Crystal  Space group  Case  Functional  Remark  Result  experiment
YInN2  P4/nmm, No. 129  (001) in-plane biaxial strain of +1.5%  DFT (PBE)  doubtful  mean clamped-ion dielectric constant 9.946  -
In3GaTe3Se  Immm, No. 71  +2.4% uniaxial strain parallel to [100]  PET-OMAD-S (machine-learned potential)  -  E(ε) − E(0) 2.676 meV atom⁻¹; uniaxial stress (tension positive) 1.258 GPa  -
Li2MnTi3O8  R-3m, No. 166  -  PBE+U  -  unit-cell edge length a 5.969 Å; cell parameter along the c axis 15.31 Å  -
In4SeS3  P1, No. 1  biaxially strained by +1.5% in the (001) plane, cell otherwise fixed  r2SCAN+D4  -  CBM effective mass 0.30 m₀  -
MgNbMo2  P2/m, No. 10  -  DFT (PBE)  -  electronic DOS in a window of about ±0.2 eV centered on the Fermi energy 0.722 states/eV per atom; avg. Fermi velocity v_F 4.140 10⁵ m/s  -
NaLaSn2O6  I-42m, No. 121  (110) in-plane biaxial strain of +2%  PBE+D3  -  calculated bandgap energy 1.52 eV  -
α-sodium aluminate  -  -  SevenNet-0 (machine-learned potential)  -  lowest q = 0 optical phonon frequency ν_opt (minus sign if imaginary) 199.5 cm^-1  -
SnWS2Se2  P3m1, No. 156  -  r2SCAN+rVV10  -  electronic DOS in a window of about ±0.2 eV centered on the Fermi energy 0.204 states/eV per atom; isotropic shear modulus μ (Hill approximation) 26.84 GPa; Young's modulus (Voigt–Reuss–Hill average) 66.42 GPa; elastic constant C11 150.6 GPa; elastic constant C12 36.76 GPa; elastic constant C13 13.97 GPa  -
Al6Te2Se3S  Cm, No. 8  -  r2SCAN+D3(BJ)  -  reciprocal of the direction-averaged inverse hole effective mass 0.516 m₀  -
In2GaAlO6  P-6m2, No. 187  -  DFT (PBE)  -  K_0 175 GPa  -
Sc2InAl2N5  R-3m, No. 166  uniaxially strained by +2% along [0001], zero transverse strain  MACE-MPA-0 (machine-learned potential)  -  lowest q = 0 optical phonon frequency ν_opt (minus sign if imaginary) 88.35 cm^-1  -
LiBSe2  Cm  at 5 GPa  LAK  -  calculated bandgap energy 0.00 eV  -
hcp vanadium  -  -  RPBE  -  electronic DOS in a window of about ±0.2 eV centered on the Fermi energy 1.863 states/eV per atom  -
AsPSeTe2  R3m, No. 160  -  PET-OMAD-S+D3(BJ) (machine-learned potential)  -  isotropic shear modulus μ (Hill approximation) 25.55 GPa; Young's modulus (Voigt–Reuss–Hill average) 66.48 GPa; elastic constant C11 98.76 GPa; elastic constant C12 35.46 GPa; elastic constant C13 42.94 GPa; elastic constant C33 67.06 GPa  -
Pt3Zn3Sn2  Pmm2, No. 25  (010) in-plane biaxial strain of +1%  DFT (PBEsol)  doubtful  E(ε) − E(0) 1.840 meV atom⁻¹  -
SrZnAl2As  P3m1, No. 156  -  MACE-MPA-0 (machine-learned potential)  -  volume 23.5 Å³/atom  -
cubic lead hafnate  -  Pmmm initial structure  DFT (PBEsol)  -  volume 14.0 Å³/atom  PbHfO3 (Pbam): volume = 14.12 Å³/atom (diffraction)
CuZr  Cm, No. 8  (100) in-plane biaxial strain of -1.2%  MACE-MPA-0 (machine-learned potential)  -  E(ε) − E(0) 1.099 meV atom⁻¹; average of the two in-plane principal stresses (tension taken as positive) -0.835 GPa  -
MnFe2Co2  Fmmm, No. 69  -  DFT (PBEsol)  -  spin polarization around the Fermi energy 4.68 %; maximum site-projected spin moment 2.363 μ_B  -
In2AlAs3  Pm  +1.2% uniaxial strain along [100]  r2SCAN meta-GGA  -  maximum first-shell In–neighbour separation r_max 2.665 Å; average lateral strain -0.310 %  -
HfTaO4  Cmmm, No. 65  -  revPBE  -  electronic DOS in a window of about ±0.2 eV centered on the Fermi energy 0.431 states/eV per atom  -
Ga3AlAs3Sb  Amm2, No. 38  -  GFN1-xTB (tight binding)  -  isotropic shear modulus μ (Hill approximation) 25.52 GPa; Young's modulus (Voigt–Reuss–Hill average) 66.75 GPa; Poisson's ratio (Hill) 0.308; empirically estimated Vickers hardness 3.854 GPa; longitudinal sound speed in the polycrystalline material 4.326 km/s; transverse sound velocity v_t of the polycrystalline aggregate 2.280 km/s  -
titanium monofluoride  Fm-3m, No. 225  at a pressure of 10 GPa  DFT-LDA  -  ρ_calc 5.362 g/cc; mean distance to the closest neighbouring atom 2.180 Å; shortest interatomic distance involving Ti 2.180 Å  -
ringwoodite (magnesium orthosilicate)  -  +1% uniaxial strain parallel to [001]  DFT (PBEsol)  -  calculated direct band gap 4.862 eV  unstrained Mg2SiO4 (forsterite, Pnma): band gap = 8.7 eV (300 K, normal-incidence specular reflectance)